First-principles data

* rhombohedral Cd3HgS7Zn3 (R3m, #160): r2SCAN computed widest gap near the Fermi level 1.083 eV, computed gap between filled and empty levels 1.083 eV
* orthorhombic GeO4Si (Cmmm, #65), H dopant on an O site (HO) (next to 1 Ge and 2 Si), 1/16 substitution: LDA computed widest gap near the Fermi level 2.587 eV, computed gap between filled and empty levels 0.000 eV
* orthorhombic CaGe2O5 (Pbam, #55), As dopant on an O site (AsO) (site 1 of 4), 1/20 substitution: vdW-DF computed widest gap near the Fermi level 0.551 eV, computed gap between filled and empty levels 0.000 eV
* SnGe3O8 (P2/m): r²SCAN+D3(BJ) computed widest gap near the Fermi level 2.175 eV, computed gap between filled and empty levels 2.175 eV
* LiNbO3-type ZnGeO3 (R3c), P substituting for O, 1 in 24: HSE06 computed widest gap near the Fermi level 1.899 eV, computed gap between filled and empty levels 1.899 eV, net spin moment of the cell 1 μB, largest spin moment on one atom 0.396 μB
* Rb2NaLiTe2 (P-4m2): DD-RSH-CAM computed widest gap near the Fermi level 3.544 eV, computed gap between filled and empty levels 3.544 eV
* monoclinic HgSTe4Zn4 (Cm, #8), neutral Zn interstitial (Zn_i), cell size N_atoms = 30: PBE0 computed widest gap near the Fermi level 1.497 eV, computed gap between filled and empty levels 1.497 eV
* monoclinic CdO4Zn3 (Pm, #6): HSE06 computed widest gap near the Fermi level 1.879 eV, computed gap between filled and empty levels 1.879 eV; vs experiment: CdO4Zn3 (alloy, P63mc): band gap 2.46 eV (film, near-band-edge luminescence)
* cubic Cl3MnTl, Br dopant on a Cl site (BrCl), 1/18 substitution: DD-PBE0 computed widest gap near the Fermi level 5.215 eV, computed gap between filled and empty levels 5.215 eV, net spin moment of the cell 0.000 μB, largest spin moment on one atom 4.565 μB
* hexagonal BaCdOPo (P63mc, #186), neutral missing O atom (VO), cell size N_atoms = 32: r²SCANh computed widest gap near the Fermi level 1.628 eV, computed gap between filled and empty levels 1.628 eV
* orthorhombic AsGa4NP2 (Pmm2, #25): r2SCAN computed widest gap near the Fermi level 0.595 eV, computed gap between filled and empty levels 0.595 eV
* orthorhombic AlAs7Ga6 (Imm2, #44), S dopant on an As site (SAs) (site 2 of 4), 1/14 substitution: HSE06 computed widest gap near the Fermi level 1.103 eV, computed gap between filled and empty levels 0.000 eV